{"formula": "InPb", "sg": "Fddd", "xc": "AM05", "cell volume per atom [Å3/atom]": 28.6}
{"formula": "Cd2Zn3Se3Te2", "sg": "R3m", "case": "biaxially strained by +0.5% in the (11-20) plane", "xc": "DFT (PBEsol)", "cell volume per atom [Å3/atom]": 27.0}
{"formula": "Ag2In", "sg": "Fd-3m", "xc": "MS-PBEl", "cell volume per atom [Å3/atom]": 19.9}
{"formula": "HfCu3S4", "sg": "P-43m", "xc": "HSE06 hybrid DFT", "cell volume per atom [Å3/atom]": 22.5}
{"formula": "Rb5AuO2Te", "sg": "P4/mmm", "xc": "HSE06 hybrid DFT", "cell volume per atom [Å3/atom]": 34.3}
{"formula": "2H-VS2", "sg": "P63/mmc", "xc": "BEEF-vdW", "cell volume per atom [Å3/atom]": 19.0}
{"formula": "Ag3PS4", "sg": "Pmn21", "case": "biaxially strained by +0.5% in the (001) plane", "xc": "CHGNet 0.3.0 (machine-learned potential)", "cell volume per atom [Å3/atom]": 22.3, "experiment": "unstrained Ag3PS4 (Pmn21): volume = 21.32 Å³/atom (diffraction)"}
{"formula": "Nb7Cr", "sg": "Cmmm", "xc": "DFT (PBEsol)", "cell volume per atom [Å3/atom]": 16.7}
{"formula": "Nb2Pd3", "sg": "Immm", "case": "+3% uniaxial deformation along [010]", "xc": "MACE-MPA-0 (machine-learned potential)", "cell volume per atom [Å3/atom]": 16.2}
{"formula": "SrPtSb-type BaPtAs", "xc": "r2SCAN meta-GGA", "cell volume per atom [Å3/atom]": 26.1}
{"formula": "Cd3ZnSe3Te", "sg": "Cm", "case": "at 1.5 gigapascals", "xc": "HSE06 hybrid DFT", "cell volume per atom [Å3/atom]": 28.1}
{"formula": "Hf4CoAg", "sg": "P4/mmm", "xc": "r2SCAN meta-GGA", "cell volume per atom [Å3/atom]": 19.1}
{"formula": "ordered Hf0.5Zr1.5Hg", "sg": "P4mm", "xc": "optB88-vdW", "cell volume per atom [Å3/atom]": 21.9}
{"formula": "CoRh3Sn8", "sg": "P422", "xc": "DFT (PBEsol)", "cell volume per atom [Å3/atom]": 19.0}
{"formula": "PtNi5", "sg": "P-6m2", "case": "+0.75% biaxial strain in the (0001) plane", "xc": "r2SCAN meta-GGA", "cell volume per atom [Å3/atom]": 11.8}
{"formula": "ordered Hf0.5Ti0.5B2", "sg": "P6/mmm", "xc": "PET-OMAD-S (machine-learned potential)", "cell volume per atom [Å3/atom]": 9.1}
{"formula": "CdGaSbSe", "sg": "R3m", "xc": "HISS", "cell volume per atom [Å3/atom]": 28.4}
{"formula": "ZrTa3O6", "sg": "R-3", "xc": "DFT (PBEsol)", "cell volume per atom [Å3/atom]": 13.8}
{"formula": "Ca2OS", "sg": "R-3m", "xc": "MS1", "cell volume per atom [Å3/atom]": 18.6}
{"formula": "AuCuGa2Te4", "sg": "I-42m", "xc": "r2SCAN meta-GGA", "cell volume per atom [Å3/atom]": 28.7}
{"formula": "MgTlF3", "sg": "Pm-3m", "xc": "AFQMC", "cell volume per atom [Å3/atom]": 13.7}
{"formula": "Y2C", "sg": "P-3m1", "xc": "AM05", "cell volume per atom [Å3/atom]": 22.5, "experiment": "Y2C (R-3m): volume = 22.71 Å³/atom (diffraction)"}
{"formula": "LaScAsTe", "sg": "R3m", "xc": "vdW-DF-C09", "cell volume per atom [Å3/atom]": 26.4}
{"formula": "FeCo2Ga", "sg": "Fm-3m", "case": "biaxially strained by +2.4% in the (001) plane", "xc": "mBEEF", "cell volume per atom [Å3/atom]": 11.6, "experiment": "unstrained FeCo2Ga (Fm-3m): volume = 11.80 Å³/atom (diffraction)"}
{"formula": "Zr8Pd", "sg": "I4/mmm", "xc": "r2SCAN meta-GGA", "cell volume per atom [Å3/atom]": 21.8}
{"formula": "Rh2ZnGe", "sg": "P4/mmm", "xc": "BEEF-vdW", "cell volume per atom [Å3/atom]": 14.2}
{"formula": "Ag2Au2TeSe", "sg": "Cmm2", "xc": "DFT-LDA", "cell volume per atom [Å3/atom]": 23.3}
{"formula": "BaCdOSe", "sg": "P63mc", "case": "biaxially strained by +0.75% in the (0001) plane", "xc": "SevenNet-0 (machine-learned potential)", "cell volume per atom [Å3/atom]": 26.7}
{"formula": "CaCu2", "sg": "Imma", "xc": "PET-OMat-S (machine-learned potential)", "cell volume per atom [Å3/atom]": 18.5}
{"formula": "Sc2Rh6B", "sg": "Fm-3m", "xc": "PET-MAD-S 1.6 (machine-learned potential)", "cell volume per atom [Å3/atom]": 14.1}
{"formula": "ZnInAlSeTe3", "sg": "P1", "xc": "r²SCAN+SOC", "cell volume per atom [Å3/atom]": 30.9}
{"formula": "HfZrS2Te2", "sg": "Cm", "case": "biaxially strained by +2% in the (100) plane", "xc": "r²SCAN+D3(BJ)", "cell volume per atom [Å3/atom]": 27.9}